Calculated properties

Crystal  Symmetry  System  Method  Remark  Result  measured
(110) Co4PtNi8 surface  C2/m  9.6 Å slab  PBEsol  -  electronic DOS in a window of about ±0.2 eV centered on the Fermi energy 1.361 states/eV per atom; near-E_F spin polarization -76.14 %; largest atomic spin magnetic moment 1.967 μB  -
In7PAsSb5  P1  neutral arsenic-on-antimony antisite (As_Sb) (site 3 of 5), 28 atoms per supercell, pure elements as reference  AM05  doubtful: it includes the strain energy of another functional's geometry  defect formation energy -0.2 eV  -
Ba2SrIn  P4/mmm  -  BEEF-vdW  doubtful: it includes the strain energy of another functional's geometry  formation enthalpy -0.2 eV atom⁻¹  -
MgAg2Sn  P4/mmm  indium replacing tin (In_Sn), substituted fraction x = 1/8  HSE06  -  electronic DOS in a window of about ±0.4 eV centered on the Fermi energy 0.250 states/eV per atom  -
La2Pd4AuSb3  C222  platinum replacing palladium (Pt_Pd) (site 2 of 3), substituted fraction x = 1/12  TM  doubtful: it includes the strain energy of another functional's geometry  substitution energy E_sub 0.1 eV  -
MgYPd2  P4/mmm  lead replacing magnesium (Pb_Mg), substituted fraction x = 1/8  r²SCAN+SOC  doubtful: it includes the strain energy of another functional's geometry  substitution energy E_sub 0.8 eV  -
(100) ScRhPtSn surface  I-4m2  6.3 Å slab  r2SCAN  -  E_surf 1.5 J/m²  -
SrB4O7  Pmn21  -  MS0  -  calculated largest energy gap near the Fermi level 8.095 eV; calculated E_LUMO − E_HOMO 8.095 eV  optical gap 10.33 eV (orthorhombic Pmn21, optical absorption edge)
(100) Ni3Cu4 surface  C2/m  12.3 Å slab  LDA  -  electronic DOS in a window of about ±0.2 eV centered on the Fermi energy 0.922 states/eV per atom  -
Ba2ScIrO6  Fm-3m  carbon replacing oxygen (C_O), substituted fraction x = 1/18  r2SCAN  -  lattice parameter a 8.180 Å; mean distance between the dopant and its 2 nearest neighbours 2.053 Å; relative variation of the volume per atom 1.330 %  -
(100) ordered Hg0.5Zn0.5Te surface  Pna21  7.7 Å slab  r²SCAN+rVV10  -  ionization potential (IP) 5.3 eV  -
Ta5S8  -  sheet  vdW-DF-cx  -  workfunction 5.9 eV  -